DFT results

When Rh2Pt4In7Sn in Pm is calculated with DFT (PBEsol), the electronic density of states near the Fermi level (within about 0.4 eV) is 0.494 states/eV per atom.
We ran HSE06+D3(BJ) on triclinic C18H4Cl4As4S4 in P-1, No. 2 (at 1 GPa) and found that its calculated E_g is 1.53 eV.
When tetragonal Fe2Co5Ni in I4/mmm, No. 139 (-3% uniaxial strain along [001]) is calculated with PET-OMat-S (machine-learned potential), the mean atomic volume is 11.0 Å^3/atom.
When Al4AsSb3 in Pc is calculated with PBE0, the calculated E_g is 2.29 eV.
We ran vdW-DF2 on tetragonal YSc2AlC in P4/mmm, No. 123 and found that its c33 is 189.3 GPa, its c44 is 59.47 GPa, its Hill-averaged Poisson ratio is 0.187, its polycrystalline P-wave velocity is 7.072 km s⁻¹, its polycrystalline shear wave velocity is 4.387 km s⁻¹ and its elastic Debye temperature θ_D is 522.9 K.
We ran DFT (PBEsol) on rhombohedral Pb3CdSe2Te2 in R-3m, No. 166 and found that its calculated lowest direct bandgap is 0.691 eV.
When Li2MgCdAs2 in P-4m2 is calculated with HSE06 hybrid DFT, the electron band mass is 0.12 m_e.
We ran r2SCAN meta-GGA on Sr2MgAl3 in Cm and found that its formation enthalpy is -0.23 eV atom⁻¹.
When ZrMoN2 in P3m1 is calculated with PET-OMat-S (machine-learned potential), the c44 is 137.9 GPa, the Hill-averaged Poisson ratio is 0.402, the polycrystalline P-wave velocity is 6.471 km s⁻¹, the polycrystalline shear wave velocity is 2.615 km s⁻¹ and the elastic Debye temperature θ_D is 395.3 K.
We ran HSE06 hybrid DFT on cubic NbMnNiAl in F-43m, No. 216 (remark: doubtful: a missing or small moment may come from starting with too little spin, or none) and found that its B_0 is 201 GPa.
When tetragonal ordered Mg0.5Zn0.5Se in I-42d, No. 122 is calculated with SevenNet-0 (machine-learned potential), the Hill-averaged shear modulus G_H is 19.33 GPa, the E_Hill is 51.48 GPa, the c11 is 67.37 GPa, the c12 is 43.99 GPa, the c13 is 43.23 GPa and the c33 is 63.86 GPa.
We ran r2SCAN meta-GGA on B2 TaRu in Pm-3m, No. 221 (at 3 GPa) and found that its lattice constant a is 3.148 Å, its D_calc is 15.02 g/cm³, its average nearest-neighbor distance is 2.726 Å, its shortest bond length from Ta to its first coordination sphere is 2.726 Å, its longest Ta bond length in the first coordination shell is 2.726 Å and its relative volume variation is -1.087 %. Measurements on TaRu (L1_0, P4/mmm) at ambient pressure find a density of 14.83 g/cm³. Measurements on TaRu (Pm-3m) at ambient pressure find a = 3.187 Å (diffraction).
When orthorhombic LiIrSn2 in Cmcm, No. 63 is calculated with rMGGAC, the electronic density of states near the Fermi level (within about 0.2 eV) is 0.336 states/eV per atom.
When triclinic BaAg2SiTeS2Se in P1, No. 1 is calculated with HSE06 hybrid DFT, the calculated lowest direct bandgap is 1.405 eV.
We ran HSE06 hybrid DFT on IrAuS4 in P2/m (+2.25% biaxial strain in the (001) plane) and found that its electron band mass is 0.51 m_e.
We ran PET-OMat-S (machine-learned potential) on tetragonal VCoGe in P4/nmm, No. 129 and found that its mean atomic volume is 14.7 Å^3/atom.